First-principles data

At the GLLB-SC level, an isolated sheet of CAsH6F shows a calculated direct band gap of 9.003 eV.
At the LDA level, ClK shows a calculated direct band gap of 4.681 eV. Experiment gives ClK (Fm-3m) a band gap of 8.7 eV.
According to WC, InN3Sc2 (C2/m) has a calculated direct band gap of 1.277 eV.
According to PBE, AuCu3-type In3Y (Pm-3m) has a minimum optical phonon frequency ω_min at the Γ point (imaginary modes negative) of 88.54 1/cm.
According to MACE-MPA-0 (machine-learned potential), Cl3Cs2I3Sn2 (P-4m2) has an average volume per atom of 42.8 A^3/atom.
According to PBEsol, frohbergite (FeTe2) (-2% uniaxial strain along [010]) has an average volume per atom of 20.1 A^3/atom. Measurements on unstrained FeTe2 (Pnnm) find a volume of 21.44 Å³/atom (diffraction).
At the LDA level, Mn2HgCd (Fm-3m) (-2.4% uniaxial strain along [111]) shows a mean density of states in a window of roughly ±0.2 eV centred on EF of 0.544 states/eV per atom, a ⟨vF⟩ of 4.423 10⁵ m/s and a highest spin magnetic moment among all atomic sites of 4.068 μ_B.
According to HSE06@PBE, MgCd2HgSe4 (Pmm2) (+3% uniaxial strain along [010]) has a calculated direct band gap of 1.197 eV.
According to HSE03, Mg3O4Zn (Cmmm) has a calculated band-gap energy of 5.01 eV.
At the GFN1-xTB (tight binding) level, TaW6 (C2/m) (-1.2% biaxial strain in the (001) plane) shows an energy difference ΔE with respect to the unstrained lattice of 7.635 meV atom⁻¹ and a mean in-plane normal stress in the tension-positive convention of -6.424 GPa.
At the HSE03 level, tetragonal PbTiO3 (P4mm) shows a calculated band-gap energy of 2.86 eV.
According to SevenNet-0 (machine-learned potential), CaCs2O12V4 (P4/mmm) has a minimum optical phonon frequency ω_min at the Γ point (imaginary modes negative) of 42.37 1/cm.
According to PET-MAD-S 1.6 (machine-learned potential), C5Hf2Mo3 (R-3m) has a bulk modulus B0 of 270 GPa.
According to HSE06@PBE, CaH4Mg (P2_1/m) (-2.25% biaxial strain in the (010) plane, other dimensions held) has a calculated direct band gap of 4.171 eV.
According to PET-MAD-S 1.6 (machine-learned potential), an isolated sheet of Sb2SnTe4 (+3% uniaxial strain in its plane, at right angles to a shortest lattice vector) has an energy difference ΔE with respect to the unstrained lattice of 3.417 meV atom⁻¹ and a uniaxial membrane stress (negative in compression) of 1.547 N/m.
At the PBE+D3(BJ) level, Hf2S4Se2Ta (P-3m1) shows an E_form of -1.36 eV atom⁻¹.
According to GFN1-xTB (tight binding), zinc-blende AlP (+3.6% uniaxial strain along [110]) has an average volume per atom of 21.9 A^3/atom.
According to LDA, Na2TaNbO6 (P4/mmm) (+1.2% uniaxial strain along [110]) has an energy difference ΔE with respect to the unstrained lattice of 1.296 meV atom⁻¹ and a uniaxial tensile stress (negative in compression) of 2.886 GPa.
According to GFN1-xTB (tight binding), Ge3Si2Sn5 (Cm) (+0.5% biaxial strain in the (001) plane) has an average volume per atom of 28.1 A^3/atom.
At the HSE06 level, Al5InN6 (P3m1) shows a calculated direct band gap of 2.632 eV.
At the LDA level, BiH2S6Ta (R3) (on the lattice of H2TaNbS6) shows a calculated band-gap energy of 0.00 eV.
According to PET-MAD-S 1.6 (machine-learned potential), CdPb5Te6 (C2/m) (remark: without LO-TO splitting) has a top zone-centre optical mode of 111 1/cm.
According to PBE+U, ClGd3O8Si2 (C2/c) has a highest spin magnetic moment among all atomic sites of 6.840 μ_B.
At the PBEsol level, BiFO (R-3m) (-3.6% biaxial strain in the (0001) plane) (remark: without LO-TO splitting) shows a top zone-centre optical mode of 462 1/cm.